| crystal | symmetry | system | functional | remark | highest Γ-point phonon frequency [cm-1] | experiment |
|---|---|---|---|---|---|---|
| orthorhombic CdHg3Se2Te2 | Pmm2 | - | GGA-PBEsol | without LO-TO splitting | 170 | - |
| tetragonal HfTe | I41md | - | vdW-DF3-opt1 | without LO-TO splitting | 184 | - |
| PbO | Pnma | at 2 GPa | r²SCAN+rVV10 | without LO-TO splitting | 534 | - |
| Co2B | I4/mcm | at 8 GPa | GGA-PBEsol | without LO-TO splitting | 552 | - |
| monoclinic CdHgSeTe | Pm | uniaxial strain ε = +1.6% along [001] | MACE-MPA-0 (machine-learned potential) | without LO-TO splitting | 158 | - |
| rhombohedral BaF6Ti | R-3m | uniaxial strain ε = +2.4% along [11-20] | GGA-PBEsol | without LO-TO splitting | 602 | - |
| CsLuSSe | R3m | - | r2SCAN meta-GGA | without LO-TO splitting | 249 | - |
| YOs2P2 | I4/mmm | - | SG4 | without LO-TO splitting | 469 | - |
| 2H-S2Ta | - | - | BEEF-vdW | without LO-TO splitting | 386 | highest zone-centre phonon = 400 cm⁻¹ (2H, Raman spectroscopy) |
| hexagonal Ga2S3 | P61 | (11-20) biaxial strain, ε = -1% | GGA-PBEsol | without LO-TO splitting | 396 | unstrained Ga2S3 (Cc): highest zone-centre phonon = 407 cm⁻¹ (powder, Raman scattering) |
| rhombohedral Bi2GeSe4 | R-3m | pressurized to 1.5 GPa | rVV10 | without LO-TO splitting | 178 | - |
| hexagonal FH4N | P63mc | pressurized to 9 GPa | GGA-PBEsol | without LO-TO splitting | 3204 | FH4N (P63mc) at ambient pressure: highest zone-centre phonon = 2876 cm⁻¹ (powder, Raman spectroscopy) |
| rhombohedral GeSi7 | R3m | - | r2SCAN meta-GGA | without LO-TO splitting | 510 | - |
| tetragonal AgGaMn2Te4 | I-42m | in the unit cell of AgMn2InTe4 | HSE06 hybrid DFT | without LO-TO splitting | 189 | - |
| Cs2PdBr3Cl | Amm2 | - | GGA-PBEsol | without LO-TO splitting | 304 | - |
| tetragonal Cd3Mg2Se5 | I-4m2 | (001) biaxial strain, ε = -0.5% | GGA-PBEsol | without LO-TO splitting | 313 | - |
| tetragonal AsIn4PSb2 | P-42m | - | r2SCAN meta-GGA | without LO-TO splitting | 279 | - |
| orthorhombic Ag2CdS4Si | Pmn21 | (010) biaxial strain, ε = +0.8% | PET-OMAD-S+D3(BJ) (machine-learned potential) | without LO-TO splitting | 528 | - |
| TiP2O6F2 | P-3 | - | r²SCAN+D3(BJ) | without LO-TO splitting | 1146 | - |
| tetragonal CdMgTe4Zn2 | P-42m | - | GGA-PBEsol | without LO-TO splitting | 265 | - |
| hexagonal Cu3SrZn2 | P6/mmm | - | GGA-PBEsol | without LO-TO splitting | 232 | - |
| LaGaSe2 | P21 | +1% biaxial strain in the (001) plane | GGA-PBEsol | without LO-TO splitting | 218 | - |
| tetragonal CaNiRuSi2 | I-4m2 | in the unit cell of CaPdRuSi2 | r2SCAN meta-GGA | without LO-TO splitting | 370 | - |
| tetragonal AuPd3 | I4/mmm | (100) biaxial strain, ε = -1.5% | HSE06 hybrid DFT | without LO-TO splitting | 194 | - |